Computed values

PBE predicts that Mn2YO4 [C2/c] (remark: not the ground state) has a unit cell dimension a of 8.909 angstrom, a lattice constant b of 8.712 angstrom, a lattice parameter c of 6.366 angstrom and a β angle of the conventional unit cell of 131.8 degrees.

optB88-vdW predicts that Hf$_6$CoNi$_3$Si$_6$ [Cm] has a DOS near E$_F$ (about ±0.4 eV) of 0.542 states/eV per atom.

r²SCAN predicts that V$_{P}^{0}$ (site 1 of 3) in Ga$_5$AlP$_3$As$_3$ [Pm] (supercell of 24 atoms) (remark: doubtful: the moment doesn't fit the electron count, so bands are partly filled on this k-mesh) has a net spin magnetisation per cell of 0.862 μ_B and a largest local magnetic moment (spin contribution) of 0.092 μ_B.

r²SCAN predicts that InGa$_2$N$_3$ [P3m1] has a calculated widest gap in the density of states around E$_F$ of 0.856 eV and a calculated energy separation between the highest filled and lowest empty states of 0.856 eV.

PBEsol gives a (010)-oriented RuGeO$_4$ surface [Cmmm] (film thickness 12.7 Å) an avg. NN distance r$_{NN}$ of 1.885 angstrom, an extent of the slab's atomic coordinates along the surface normal of 12.06 angstrom and a minimum nearest-neighbour distance of 1.829 angstrom.

GFN1-xTB (tight binding) gives Al4As3P [P-43m] a mean atomic volume of 22 Å³/atom.

PBE predicts that Sb$_{W}$ in VWN$_2$ [Pmm2] (on 1 of 8 sublattice sites) has a DOS near E$_F$ (about ±0.4 eV) of 0.426 states/eV per atom.

PBEsol predicts that a (110)-oriented L21 MnAu$_2$Al surface (film thickness 4.4 Å) has a specific surface energy of 1.2 J m-2.

LDA gives W$_2$Se$_3$Te [Pmc2$_1$] (remark: doubtful: it includes the strain energy of another functional's geometry) a ΔE$_f$ of -0.4 eV atom⁻¹.

r2SCAN+D3(BJ) gives a freestanding sheet of CdCl$_2$ [R$\bar{3}$m] (4 layers thick) a calculated E$_{gap}$ of 4.2 eV. As measured, bulk CdCl2 (R-3m) has a band gap of 6.4 eV (single crystal, near-normal-incidence reflectance).

PBE+D3(BJ) gives a freestanding sheet of Sn$_4$S$_7$Se [Cm] (1 ML) an avg. NN distance r$_{NN}$ of 2.591 angstrom, a vertical height h between the lowest and highest atoms of 3.187 angstrom, a unit cell dimension a of 3.685 angstrom and a lattice constant b of 12.75 angstrom.

r²SCAN gives cubic BaTiO$_3$ a conduction-band effective mass of 0.64 m_e. In the lab, BaTiO3 (phase not stated) shows an electron mass of 10 m_e (smallest effective mass, slightly oxygen-deficient).

PBEsol predicts that RbNaF$_2$ [P4/mmm] (remark: doubtful: the cell and its end members may not have kept one structure) has a ΔE$_{mix}$ vs. Fm$\bar{3}$m NaF and Fm$\bar{3}$m RbF of 138.4 meV atom⁻¹.

PBE gives a (110)-oriented TiPd$_2$Zn surface [P4/mmm] (film thickness 9.1 Å) a vacuum work function of 4.0 eV.

PBEsol predicts that HfZrPbSiO$_8$ [I$\bar{4}$m2] (remark: doubtful) has a hole conductivity effective mass (directional harmonic mean) of 1.484 m_e.

PBEsol gives CrSb2 [Pnnm] a mean atomic volume of 21 Å³/atom. Measurements on it find a volume of 22.59 Å³/atom (diffraction).

PBE predicts that a (001)-oriented B1 RbCl surface (film thickness 6.7 Å) has an ionisation energy of 6.0 eV.

PBEsol gives Zn$_4$S$_3$Se [Pm] a unit cell dimension a of 6.286 angstrom, a lattice constant b of 3.828 angstrom, a lattice parameter c of 6.633 angstrom and a β angle of the conventional unit cell of 90.02 degrees.

r²SCAN gives the (100) surface of CaN2 [I4/mmm] (5.3 Å film) a vacuum work function of 2.5 eV.

LDA gives a (11$\bar{2}$0)-oriented NbW$_2$CN$_2$ surface [P$\bar{6}$m2] (film thickness 4.3 Å) an avg. NN distance r$_{NN}$ of 2.066 angstrom, an extent of the slab's atomic coordinates along the surface normal of 2.776 angstrom and a minimum nearest-neighbour distance of 2.022 angstrom.

optB88-vdW predicts that a (001)-oriented orthorhombic Ca$_2$Sn surface (film thickness 19.2 Å) has a vacuum work function of 3.3 eV.

MACE-MPA-0 (machine-learned potential) gives a freestanding sheet of PdTa$_2$TeS$_2$Se$_3$ a mixing energy relative to isostructural PdTa$_2$S$_3$Se$_3$ and PdTa$_2$Te$_3$Se$_3$ sheets of 10.27 meV atom⁻¹.

PBEsol gives a (100)-oriented HfTi$_3$ surface [Imm2] (film thickness 7.5 Å) a calculated E$_{gap}$ of 0.0 eV.

PBE gives a (100)-oriented Pb$_3$CdTe$_4$ surface [C2/m] (film thickness 14.6 Å) an electron affinity χ of 3.3 eV.

revPBE+D3(BJ) predicts that GaAl$_4$P$_5$ [Imm2] (remark: doubtful: it includes the strain energy of another functional's geometry) has a ΔE$_f$ of -0.5 eV atom⁻¹.

r2SCAN+D3(BJ) gives the (110) surface of chalcopyrite ZnGeP2 [I-42d] (9.7 Å film) an ionisation energy of 5.6 eV.

WC predicts that a (001)-oriented film of ScN (film thickness ~14 Å) has a calculated E$_{gap}$ of 0.0 eV.

PBEsol gives the (010) surface of NaCoF4 [Cmmm] (3.6 Å film) a specific surface energy of 0.2 J m-2.

r2SCAN+rVV10 predicts that a (110)-oriented B2 BeNi surface (film thickness 9.1 Å) has a vacuum work function of 5.3 eV.

r²SCAN gives V$_{O}^{0}$ (next to 3 Mg and 3 Zn) in Mg$_3$Zn$_2$O$_5$ [C2/m] (vs. pure elements, 30 atoms/cell) (remark: doubtful: it includes the strain energy of another functional's geometry) a formation enthalpy of 5.6 eV.

PBE gives Zn$_3$CdS$_2$Se$_2$ [Fmm2] a mass density of 4.750 g/cc, an avg. NN distance r$_{NN}$ of 2.425 angstrom, a unit cell dimension a of 8.053 angstrom, a lattice constant b of 8.095 angstrom, a lattice parameter c of 11.38 angstrom and an average nearest-neighbor distance around Cd (CN = 4) of 2.604 angstrom.

PW91 gives Co$_4$AlFe$_3$ [Im$\bar{3}$m] a calculated E$_{gap}$ of 0.0 eV.